r2SCAN+U run on copper vanadium oxide Cu3VO6 (#36) finished: shear modulus = 32 GPa, Young's modulus = 82 GPa
HSE06 run on GeSc2Te4 (#166) finished: computed least direct gap = 1.53 eV, computed band gap with spin-orbit coupling = 1.13 eV
r2SCAN run on Ti5TaOs4 intermetallic (#166), (11-20)-oriented surface finished: work function = 4.66 eV
HSE06 run on cubic antiperovskite Ca3NP finished: computed band gap = 1.61 eV
r2SCAN run on Ba2P2Se6 (P21/c) finished: computed band gap = 2.59 eV
r2SCAN+U run on LaCoO3 (C2/c) finished: density = 6.88 g/cm³; vs measured: LaCoO3 (R-3c): density 7280 kg/m³ (298 K, from lattice constants)
r2SCAN run on Sc5Co2 intermetallic (#15) finished: formation energy = -0.13 eV per atom
r2SCAN+rVV10 run on I2K4Se (#64) finished: density = 2.54 g/cm³, cohesive energy = 2.75 eV/atom
r2SCAN+DMFT at 600 K with a fixed double counting, paramagnetic run on Sr5Ti5O13 (P4/m), double counting: fixed, bands: r2scan, kelvin: 600 finished: paramagnet's gap by DMFT = 0.0 eV, mass enhancement by DMFT = 1.39, electronic heat capacity coefficient γ by DMFT, per formula unit = 45.2 mJ/(mol K²), paramagnet's largest lasting local moment along one axis by DMFT = 0.25 μB, largest instantaneous local moment along one axis by DMFT = 1.309 μB
r2SCAN+U run on neodymium vanadium oxide NdVO3 (#11) (remark: 4f moments left out) finished: largest atomic moment = 1.49 μB, magnetisation = 0.00 T, lead of parallel spins over the best other order = -17 meV per magnetic atom
r2SCAN+rVV10 run on titanium telluride Ti5Te4 (#87), no spin finished: density = 6.49 g/cm³, cohesive energy = 4.63 eV/atom, states at Fermi level = 0.677 per eV per atom
r2SCAN run on zirconium tantalum nitride ZrTa3N6 (#11) finished: formation energy = -1.38 eV per atom
r2SCAN run on titanium vanadium silicide Ti3V2Si3 (#193) finished: shear modulus = 109 GPa, Young's modulus = 267 GPa
r2SCAN+rVV10 run on calcium lead telluride CaPb3Te4 (#166) finished: density = 7.20 g/cm³, energy above competing phases = 15 meV/atom, cohesive energy = 3.53 eV/atom
diffusion Monte Carlo on cohesion (with LDA's fixed nodes) run on Ba3MgO4 (Amm2) finished: cohesive energy by diffusion Monte Carlo = 4.87 eV per atom
r2SCAN run on L10 CoNi (P4/mmm) finished: largest atomic moment = 2.00 μB, magnetisation = 1.41 T, size of the spin polarisation at Fermi level = 57 %, lead of parallel spins over the best other order = 121 meV per magnetic atom; vs measured: Co0.5Ni0.5 (alloy, Fm-3m): saturation moment per atom 1.14 μB; CoNi (alloy, Fm-3m): ordered moment 1.8 μB (for Co, neutron diffuse scattering)
r2SCAN+U run on tetragonal spinel Mn2O4Ti finished: density = 4.51 g/cm³, energy above competing phases = 0 meV/atom; vs measured: density 4.49 g/cm³ (α)
HSE06 run on Hf3O3N2 (Cmcm) finished: volume = 14.0 Å³ per atom
r2SCAN run on Ti2Mn4Al3 intermetallic (#139) finished: shear modulus = 53 GPa, Young's modulus = 131 GPa
r2SCAN run on cerium hafnium oxide CeHf7O16 (#1) finished: density = 9.92 g/cm³, energy above competing phases = 44 meV/atom, cohesive energy = 7.66 eV/atom
r2SCAN run on Sr2YOsO6 (P21/c) finished: largest altermagnetic splitting = 0.05 eV, mean altermagnetic splitting = 0.010 eV, lead of the best altermagnetic order over the best other = 0.7 meV per magnetic atom
r2SCAN run on copper zirconium titanium sulfide CuZrTiS4 (#74) finished: volume = 19.0 Å³ per atom
r2SCAN run on Hf6CoGa2 intermetallic (#189) finished: volume = 19.1 Å³ per atom
r2SCAN run on tungsten boride W2B (#87) finished: density = 17.08 g/cm³, energy above competing phases = -14 meV/atom, cohesive energy = 7.64 eV/atom, states at Fermi level = 0.52 per eV per atom; vs measured: W2B (tetragonal, I4/mcm): density 17.09 g/cm³ (theoretical (X-ray) density)
HSE06 run on niobium vanadium oxide NbV3O8 (#10) finished: volume = 10.4 Å³ per atom
HSE06 run on GeK2OS2 (#14) finished: computed least direct gap = 3.80 eV, computed band gap with spin-orbit coupling = 3.80 eV
r2SCAN+rVV10 run on SbSeTe (#12) finished: computed band gap = 0.00 eV
r2SCAN+U run on strontium iron oxide Sr2Fe2O5 (#69) finished: density = 4.94 g/cm³, energy above competing phases = 27 meV/atom
PBEsol run on iron germanide Fe13Ge2 (#2), (100)-oriented surface finished: surface energy = 2.50 J/m²
r2SCAN run on titanium tungsten phosphide TiWP2 (#44) finished: bulk modulus = 196 GPa
diffusion Monte Carlo on cohesion (with LDA's fixed nodes, against r2SCAN+rVV10) run on NTe3Y3 (#14) finished: correction by diffusion Monte Carlo to the cohesive energy = 0.01 eV per atom
r2SCANh run on AgSbTe (#62) finished: computed band gap = 0.21 eV